Simulation summary

Formula & Space group & Case & Theory & Remark & Result & measured \\
\hline
ordered SnS$_{1.25}$Se$_{0.75}$ & - & ultrathin sheet, +2.4% biaxial strain in its plane & HSE06@PBE & - & computed band gap 1.78 eV & - \\
Ga$_{7}$P$_{4}$As$_{3}$ & R3, rhombohedral & +1% biaxial strain in the (0001) plane & DFT (PBEsol) & - & energy relative to the unstrained cell 2.384 meV/atom; mean in-plane stress, positive in tension 1.755 GPa & - \\
GeSi$_{2}$ & Imm2, orthorhombic & at 2 GPa & DFT (PBEsol) & - & lattice constant a 3.878 Å; lattice constant b 11.61 Å; lattice constant c 5.470 Å; density 3.473 g/cm³; mean distance to the nearest neighbour 2.354 Å; shortest distance from Si to its first shell of neighbours 2.336 Å & - \\
Pb$_{2}$SnSSe$_{2}$ & Immm, orthorhombic & - & DFT (PBE) & - & bulk modulus 48 GPa & - \\
MnP-type IrSi & Pnma & at 5 GPa & DFT (r2SCAN) & - & longest distance from Si to its first shell of neighbours 2.680 Å; change in volume -2.127 % & - \\
BaCrSb$_{2}$ & I4/mmm, tetragonal & at 1.5 GPa & DFT (PBEsol) & - & lattice constant a 4.279 Å; lattice constant c 24.36 Å; density 6.446 g/cm³; mean distance to the nearest neighbour 2.959 Å; shortest distance from Ba to its first shell of neighbours 3.449 Å; longest distance from Ba to its first shell of neighbours 4.279 Å & - \\
Co$_{2}$Pd & P$\bar{3}$m1, trigonal & -0.75% uniaxial strain along [0001] & DFT (PBE) & - & mean transverse strain 0.186 % & - \\
NiAs-type MnSb & P63/mmc & +2% biaxial strain in the (0001) plane & DFT (PBE) & - & strain normal to the (0001) plane -1.098 % & - \\
Pb2NbSnO6 & P4mm & - & DFT (r2SCAN) & - & density of states within about 0.2 eV of the Fermi level 0.142 states/eV per atom & - \\
BaTiO$_{3}$ & C222$_{1}$, orthorhombic & +1% uniaxial strain along [001] & rigid-ion Morse (force field) & doubtful & volume 13.4 Å³ per atom & unstrained BaTiO3 (R3m): volume = 12.84 Å³/atom (diffraction) \\
ordered In$_{0.75}$Ga$_{0.25}$Se & P3m1, trigonal & +2% biaxial strain in the (10-10) plane & PBE+D3(BJ) & - & volume 28.9 Å³ per atom & - \\
CuGa$_{5}$Te$_{8}$ & P$\bar{4}$2m, tetragonal & - & PBE+D3(BJ) & doubtful: it includes the strain energy of another functional's geometry & formation energy -0.23 eV per atom & - \\